formula	symmetry	system	observed	functional	remark	result
tetragonal Ge2Si	I4/mmm	two-dimensional crystal, 3L	-	DFT (r2SCAN)	-	workfunction 4.63 eV
orthorhombic Ge5Si(010) surface	Imm2	18.2 Å slab, dangling bonds saturated with H	-	PW91	-	EA 3.71 eV
HfZrZn	I4mm	(110) surface, 11.4 Å film	-	DFT (PBE)	doubtful: it includes the strain energy of another functional's geometry	surface formation energy 1.70 J m-2
rhombohedral Bi2Te3	R-3m	two-dimensional crystal, 2L	Bi2Te3 (rhombohedral tetradymite, R-3m): band gap 0.14 eV (film, 10 layers, 300 K, ARPES)	DFT (LDA)	-	calculated bandgap energy 0.48 eV
tetragonal HfO2	-	+2.25% biaxial strain in the (001) plane	unstrained HfO2 (P21/c): band gap 5.9 eV	HSE06@PBE	-	calculated width of the largest electronic gap close to EF 6.162 eV; calculated E_LUMO − E_HOMO 6.162 eV
IrTe2	P-3m1	(10-10) surface, 6.8 Å film	-	DFT (PBE)	-	mean density of states in a window of roughly ±0.2 eV centred on EF 0.352 states/eV per atom
orthorhombic ordered Sc0.5Al0.5N	Pmn2_1	-	-	DFT (PBE)	-	bulk elastic modulus 127 GPa
monoclinic GeMgO4Sn2	Pm	two-dimensional crystal, 2L	-	r²SCAN+rVV10	-	effective mass of electrons 0.46 mₑ
MgScGaO4	R3m	-	-	PBE0	-	calculated width of the largest electronic gap close to EF 5.700 eV; calculated E_LUMO − E_HOMO 5.700 eV
cubic AgP4TiZn3	P-43m	C substitutional on P (C_P), substituted fraction x = 1/16	-	DFT (LDA)	doubtful: it includes the strain energy of another functional's geometry	substitution energy E_sub 2.81 eV
B1 InN	-	-	-	DFT (LDA)	doubtful: the average over energy may be far from the value at the Fermi level itself, and can even change the other way	mean density of states in a window of roughly ±0.4 eV centred on EF 0.191 states/eV per atom
tetragonal ordered Hf0.75Zr0.25O2	I-42m	neutral vacant Hf site (Va_Hf) (site 1 of 2), 24-atom supercell	-	DFT (PBEsol)	doubtful: the moment doesn't fit the electron count, so bands are partly filled on this k-mesh	total magnetization of the cell 1.768 μB; largest on-site spin moment 0.332 μB
rock-salt SrTe	Fm-3m	(110) surface, 11.7 Å film	bulk SrTe (Fm-3m): smallest direct gap 3.6 eV (optical spectroscopy)	HSEsol	-	calculated bandgap energy 2.07 eV
rhombohedral Al3In2N7Sc2	R3m	Si substitutional on In (Si_In) (site 2 of 2), dopant: Si, 16.7%	-	DFT (PBEsol)	-	calculated E_LUMO − E_HOMO 0.000 eV
pyrochlore Mn2O7Y2	-	neutral vacant Y site (Va_Y), 44-atom supercell	-	DFT (PBEsol)	-	total magnetization of the cell 21 μB; largest on-site spin moment 2.408 μB
α-SnO	P4/nmm	-	volume 17.48 Å³/atom (diffraction)	PBE+D3(BJ)	-	atomic volume 17.5 A^3/atom
monoclinic AlAsGa2Sb2	P2_1	In substitutional on Ga (In_Ga) (next to 4 Sb), substituted fraction x = 1/8	-	DFT (PBEsol)	-	substitution energy E_sub 0.27 eV
tetragonal Al2CuNi(110) surface	P4/mmm	4.1 Å thick	-	DFT (PBE)	-	mean density of states in a window of roughly ±0.2 eV centred on EF 0.358 states/eV per atom
orthorhombic ordered W0.5Mo0.5(010) surface	Cmmm	6.7 Å thick	-	DFT (PBE)	-	mean nearest-neighbour distance 2.689 angstrom; slab thickness between the outermost nuclei 4.364 angstrom; shortest nearest-neighbor distance 2.667 angstrom
monoclinic MoN3W2(010) surface	Cm	4.3 Å thick	-	DFT (PBE)	-	mean nearest-neighbour distance 2.092 angstrom; slab thickness between the outermost nuclei 2.724 angstrom; shortest nearest-neighbor distance 2.052 angstrom
Li2Sr2CTe	Pmn21	neutral Te interstitial, 24-atom cell, from the pure elements	-	revPBE	doubtful: it includes the strain energy of another functional's geometry	energy of formation -0.06 eV
tetragonal FH2In	P4/mmm	Ga substitutional on In (Ga_In), substituted fraction x = 1/8	-	optB88-vdW	-	mean density of states in a window of roughly ±0.4 eV centred on EF 0.054 states/eV per atom
ordered Sb2Se1.5Te1.5	-	S substitutional on Se (S_Se) (6-fold site) in a sheet, substituted fraction x = 1/6	-	PBE0@PBE	-	calculated width of the largest electronic gap close to EF 1.545 eV; calculated E_LUMO − E_HOMO 1.545 eV
1T-TaSe2	P-3m1	sheet, 3 layers	TaSe2 (P63/mmc): work function 5.5 eV (film, 4 layers, in-situ ultraviolet photoemission)	DFT (r2SCAN)	-	workfunction 4.83 eV
wurtzite TeZn(10-10) surface	P6_3mc	11.3 Å thick	TeZn (phase not stated): ionisation energy 5.76 eV (photothreshold)	DFT (PBE)	-	ionization energy 5.21 eV
Ta4InTe4Se4	F-43m	(001) surface, 5.5 Å film	-	DFT (PBEsol)	-	mean density of states in a window of roughly ±0.2 eV centred on EF 0.776 states/eV per atom
ScSbSeTe2	R3m	sheet, 1 layer	-	HSE03	-	calculated direct band gap 1.493 eV
monoclinic Ca4O8PbSn	P2/m	-	-	MACE-MPA-0 (machine-learned potential)	-	shear modulus (VRH average) 55.43 GPa; Young's modulus (Voigt–Reuss–Hill average) 142.7 GPa; ω_max(Γ) of the simulation cell 557.2 1/cm; Ca2PbO4–Ca2SnO4 mixing energy (Pbam endmembers as reference) 3.441 meV atom⁻¹; VRH Poisson's ratio 0.287; longitudinal sound velocity vl (polycrystalline) 5.954 km s⁻¹
In2AlN3	Imm2	(010) surface, 15.2 Å film	-	DFT (PBEsol)	-	ionization energy 5.17 eV
rhombohedral Ag3Al4	R3m	-	-	DFT (PBEsol)	-	atomic volume 16.3 A^3/atom
monoclinic ordered Ge0.125Si0.875	C2/m	-	-	hybrid DFT (HSE06)	-	calculated width of the largest electronic gap close to EF 1.198 eV; calculated E_LUMO − E_HOMO 1.198 eV
monoclinic ordered Hf0.5Zr0.5S2	C2/m	two-dimensional crystal, 1 monolayer	-	PET-OMAD-S+D3(BJ) (machine-learned potential)	-	energy of cleavage 0.67 J m-2